Computed values

Crystal; Space group; System; expt.; Theory; Remark; Result
La4O12Ti3; R-3; +0.8% isotropic strain within the (0001) plane; unstrained La4O12Ti3 (R-3): volume 12.33 Å³/atom (diffraction); PET-OMat-S (machine-learned potential); -; cell volume per atom 13 Å3/atom
Al2GeMgN4; I-42m; -; -; DFT (LDA); doubtful; reciprocal of the direction-averaged inverse hole effective mass 0.729 m₀
Ag2FeCuBi2O8; P-4; -; -; DFT-PBEsol; -; magnetic moment per atom 0.2 μB/atom
GeHfRh; Pnma; -; -; hybrid DFT (HSE06); -; heat of formation -1.1 eV per atom
Co4In2LaY2; C2/m; -; -; PBEsol+DMFT; -; "highest long-lived on-site d-electron moment in the paramagnetic (PM) phase 0.465 Bohr magnetons; largest instantaneous d-shell magnetic moment 1.516 Bohr magnetons; quasiparticle mass enhancement factor m*/mb 1.609"
Ge2LaPdPt; F222; chemically ordered, F222; -; MACE-MPA-0 (machine-learned potential); -; θD from the mean sound velocity 215.6 K
HfTiSe4; C2/m; -; -; rev-vdW-DF2; -; DOS within ~0.2 eV of EF 0.221 states/eV per atom
V2TiS4Se2; P3m1; on the lattice of V2CrS4Se2; -; rMS-RPBEl; -; magnetic moment per atom 0.2 μB/atom
BaMnO6SrZr; F-43m; ↑↑↓; -; hybrid DFT (HSE06); -; "highest spin moment of any atom 2.585 Bohr magnetons; energy relative to the ferromagnetically initialized state -11.89 meV per Mn atom"
Br6CdGe2; C2/m; -; -; DFT (LDA); -; cell volume per atom 27 Å3/atom
SrCaAu2Ga2; P-3m1; -1% uniaxial strain along [0001]; -; PBEsol+D3(BJ)+SOC; -; computed electronic band gap 0.0 eV
LiO6ScTi2; R3; -; -; vdW-DF-C09; -; computed Eg (direct) 3.417 eV
TaAg; P4/nmm; -; -; DFT-PBEsol; -; heat of formation 0.3 eV per atom
Hg5ZnS4TeSe; Pm; -; -; PET-MAD-S 1.6 (machine-learned potential); -; cell volume per atom 27 Å3/atom
C14H4S12; P-1; -1% isotropic strain within the (001) plane; -; mTASK; -; computed electronic band gap 1.9 eV
Bi4SnTe4; C2/m; -; -; hybrid DFT (HSE06); -; computed electronic band gap 0.0 eV
In2GaTe2S; P4mm; at 2 GPa; -; r2SCAN+D3(BJ); -; cell volume per atom 27 Å3/atom
LaScO2Se; Cmcm; +3.6% uniaxial strain along [100], other dimensions held; -; HSEsol; -; computed Eg (direct) 2.950 eV
Co5Cr2Mo; Cmmm; -; -; DFT (r2SCAN); -; θD from the mean sound velocity 567.2 K
Mn5Ru; Amm2; -; -; WC; -; DOS within ~0.2 eV of EF 1.238 states/eV per atom
Al2AsP; R3m; -; -; G0W0+BSE; -; 589 nm refractive index with excitonic contributions included 3.185
B2Mo2Ta; P4/mbm; +2.4% (001) biaxial strain, out-of-plane dimension fixed; -; DFT (r2SCAN); doubtful; energy difference ΔE with respect to the unstrained lattice 29.17 meV per atom
LiNaO6Ta2; R3; ordered, space group R3, 100% unlike pairs; -; DFT (r2SCAN); -; cell volume per atom 11 Å3/atom
Se8Sn3Zr; -; two-dimensional (2D) nanosheet; -; PBEsol+SOC; -; work function φ 5.8 eV
Co5Cr6Fe; Immm; -; -; DFT-PBEsol; -; heat of formation 0.2 eV per atom
Ag8Pb; I4/mmm; -; -; SOGGA11; -; cell volume per atom 20 Å3/atom
S8Sn3Ti; P3m1; under uniaxial strain of -1% in the [1-100] direction; -; r2SCAN+D3(BJ); -; "energy difference ΔE with respect to the unstrained lattice 0.978 meV per atom; σ (uniaxial, tension positive) -1.325 GPa"
F6PdZr; R-3; pressure: 4.5 GPa; -; DFT (r2SCAN); -; cell volume per atom 13 Å3/atom
CoGeMnPt; F-43m; -; -; r2SCAN+SOC; -; magnetic moment per atom 1.5 μB/atom
C18H12P4; P-1; at 3 GPa; -; HSE06+D3; -; "maximum distance from C to its first-shell neighbors 1.435 Å; change in cell volume -19.82 %"
MgAg2SnS4; P-42m; -; -; DFT (r2SCAN); -; cell volume per atom 24 Å3/atom
Ge3HgPb2Te6; C2/m; -; -; hybrid DFT (HSE06); -; computed electronic band gap 0.0 eV